Si$_{2}$C$_{3}$ (I$\bar{4}$m2), at 10 GPa by DFT (PBEsol) -> mean atomic volume 9.0 Å³/atom
ordered GaP$_{0.5}$As$_{0.5}$ (P3m1) by WC -> mean atomic volume 21.8 Å³/atom
magnetite (Fe3O4) (Fd-3m), -3% uniaxial strain along [001] by HSE06 hybrid DFT -> mean atomic volume 10.7 Å³/atom [observed: unstrained Fe3O4 (Fd-3m): volume 10.54 Å³/atom (12 K, diffraction)]
copper mercury indium selenide (Cu$_{2}$HgIn$_{2}$Se$_{5}$) (Cm) by MACE-MPA-0+D3(BJ) (machine-learned potential) -> mean atomic volume 25.4 Å³/atom
ordered Ba$_{0.25}$Ca$_{0.75}$Ge$_{2}$ (R32), -4.5% axial strain in the [0001] direction by N12 -> mean atomic volume 23.6 Å³/atom
intermetallic TaIr (Cmcm) by rev-vdW-DF2 -> mean atomic volume 16.4 Å³/atom [observed: TaIr (Pmma): volume 15.47 Å³/atom (diffraction)]
ZrBa$_{2}$GeO$_{6}$ (Fm$\bar{3}$m) by mBEEF -> mean atomic volume 13.3 Å³/atom
GaAl$_{2}$InBAs$_{5}$ (Cm), (001) biaxial strain, ε = +2% by r2SCAN meta-GGA -> mean atomic volume 22.3 Å³/atom